Simulation summary

Within rev-vdW-DF2, Mg replacing Bi in demicheleite-(Cl) (bismuth sulfide chloride) (space group Pnma) (25% Mg doping) (remark: doubtful: the moment doesn't fit the electron count, so bands are partly filled on this k-mesh) is found to have a total magnetic moment per cell of 0.666 Bohr magnetons and a maximum site-projected spin moment of 0.218 Bohr magnetons.

Within DFT-r2SCAN, a (11-20)-oriented rhombohedral ScInSe2 surface (space group R-3m) (7.7 Å thick layer) is found to have a VBM depth below vacuum of 4.7 eV.

Within DFT-r2SCAN, a neutral vacancy on the C sublattice in hexagonal Ti4AuC2As (space group P-6m2) (32-atom simulation cell) is found to have a density of states within about 0.4 eV of the Fermi energy of 0.639 states/eV per atom.

A neutral Ti-on-Zr antisite defect in monoclinic Sr2ZrTiO6 (space group C2/m) (40-atom simulation cell) was studied in LC-ωPBE, where its calculated largest eigenvalue gap in the neighborhood of the Fermi level equals 9.087 eV and its calculated energy separation between the highest filled and lowest empty states equals 9.087 eV.

monoclinic Ba2Sc2O2Te3 (space group C2/m) was studied in vdW-DF2, where its harmonic mean of the directional hole effective masses equals 0.356 mₑ.

Within DFT-r2SCAN, rhombohedral MgCdS2 (space group R3m) is found to have an average volume per atom of 24 Å³/atom.

Within DFT-PBEsol, the (100) surface plane of orthorhombic nickel disulphide (NiS2) (space group Pnnm) (4.5 Å thick layer) is found to have a work function Φ of 5.0 eV.

Within DFT-PBEsol, tetragonal Ti8CuNi2Pt (space group I4/mmm) is found to have a formation energy of -0.4 eV per atom.

Within DFT-PBEsol, a (0001)-oriented rhombohedral TaMo6 surface (space group R-3m) (12.7 Å thick layer) is found to have a density of states within about 0.2 eV of the Fermi energy of 0.945 states/eV per atom.

Rh substituting for Ti in baddeleyite-type TiO2 (space group P21/c) (1 in 8) was studied in DFT-PBEsol, where its total magnetic moment per cell equals 1 Bohr magnetons and its maximum site-projected spin moment equals 0.464 Bohr magnetons.

Ca replacing Ta in tetragonal zinc tantalate (ZnTa2O6) (space group P42/mnm) (1 out of 8) was studied in DFT-PBEsol (remark: doubtful: the moment doesn't fit the electron count, so bands are partly filled on this k-mesh), where its total magnetic moment per cell equals 2.058 Bohr magnetons and its maximum site-projected spin moment equals 0.329 Bohr magnetons.

A neutral vacancy on the Zr sublattice in tetragonal Zr2Zn3 (space group P4/mbm) (Zr-rich environment, 30 atoms per supercell) was studied in r2SCAN+SOC, where its formation energy equals 3.6 eV.

Within DFT-r2SCAN, Ti replacing vanadium in triclinic V2OF4 (space group P-1) (1 out of 8) is found to have a total magnetic moment per cell of 15 Bohr magnetons and a maximum site-projected spin moment of 2.048 Bohr magnetons.

Within DFT (LDA), Sc replacing Li in cubic lithia (Li2O) (space group Fm-3m) (1 out of 32) is found to have a substitution energy E_sub of 3.8 eV.

A thin film exposing the (110) face of GdCu (around 12 angstroms thick, outermost copper swapped out for silver) was studied in DFT-HSE06, where its calculated electronic band gap equals 0.0 eV.

Neutral H in an interstitial position in cubic Cu7BiO12 (space group Im-3) (40-atom simulation cell) was studied in DFT-HSE06, where its density of states within about 0.4 eV of the Fermi energy equals 0.237 states/eV per atom.

N substituting for O in LaYSbO2 (space group I4mm) (1 in 10) was studied in BEEF-vdW, where its density of states within about 0.4 eV of the Fermi energy equals 0.182 states/eV per atom.

Within HSE06+D3(BJ), a neutral Sn-on-S antisite (site 1 of 2) in Sn2SSe3 (space group P3m1) (36-atom cell) is found to have a calculated largest eigenvalue gap in the neighborhood of the Fermi level of 0.529 eV and a calculated energy separation between the highest filled and lowest empty states of 0.000 eV.

Within rev-vdW-DF2, a (110)-oriented monoclinic LaPd2Sn2 surface (space group C2/m) (13.0 Å thick layer) (remark: doubtful: it includes the strain energy of another functional's geometry) is found to have a specific surface energy of 1.2 J/m².

In the lab, undoped BaIn2O4 (monoclinic, P21/c) shows a band gap of 2.8 eV (powder, diffuse reflectance). P replacing O in tetragonal BaIn2O4 (space group I41/amd) (1 out of 16) was studied in DD-r2SCANH (remark: doubtful), where its calculated largest eigenvalue gap in the neighborhood of the Fermi level equals 1.864 eV.

A neutral N interstitial in trigonal Ti6CN (space group P-31c) (48-atom simulation cell) was studied in r2SCAN+rVV10, where its density of states within about 0.4 eV of the Fermi energy equals 0.810 states/eV per atom.

Within vdW-DF, Tl replacing Sn in a sheet of SnPS3 (25% Tl doping) is found to have a total magnetic moment per cell of 1 Bohr magnetons and a maximum site-projected spin moment of 0.180 Bohr magnetons.

Within r2SCAN+rVV10, monoclinic HfZr3Ni6 (space group Cm) is found to have an average volume per atom of 15 Å³/atom.

a (001)-oriented monoclinic YIrO4 surface (space group P21/c) (10.8 Å thick layer) was studied in DFT-PBEsol, where its specific surface energy equals 1.3 J/m².

In experiments on undoped CdGeP2 (chalcopyrite, I-42d), the band gap is 1.72 eV. Co replacing Cd in cadmium germanium diphosphide chalcopyrite (1 out of 10) was studied in r2SCAN+rVV10, where its calculated largest eigenvalue gap in the neighborhood of the Fermi level equals 0.604 eV and its calculated energy separation between the highest filled and lowest empty states equals 0.604 eV.

Within SevenNet-l3i5 (machine-learned potential), triclinic LiBaBiI5Cl (space group P1) is found to have a bulk modulus K of 12 GPa.

Within SevenNet-l3i5 (machine-learned potential), triclinic KRbSe2O8F2 (space group P1) is found to have an average volume per atom of 18 Å³/atom.

Within DFT-r2SCAN, a neutral vacancy on the W sublattice in orthorhombic Nb2WMo3 (space group Cmmm) (36-atom simulation cell) is found to have a mean outward NN displacement Δr around the defect of -0.023 Å and a largest displacement magnitude among host-lattice atoms of 0.044 Å.

Within rev-vdW-DF2, a thin film exposing the (100) face of La2Pd2Sn (about 12 Å thick, orientation given in the ordered crystal's axes, with lutetium in place of the outermost lanthanum) is found to have a work function Φ of 3.4 eV.

In the lab, WS2 (P63/mmc) shows a band gap of 1.4 eV (indirect, bulk). 2H-tungsten disulphide was studied in PBE0-1/3, where its calculated largest eigenvalue gap in the neighborhood of the Fermi level equals 2.682 eV and its calculated energy separation between the highest filled and lowest empty states equals 2.682 eV.

Within DFT-PBEsol, a neutral N interstitial in hexagonal chromium dinitride (CrN2) (space group P-6m2) (N-rich environment, 36 atoms per supercell) is found to have a formation energy of 7.3 eV.

Within PET-OMat-S (machine-learned potential), a neutral Pt-on-Yb antisite defect in half-Heusler YbPtSb (24 atoms per supercell, pure elements as reference) is found to have a formation energy of 4.3 eV.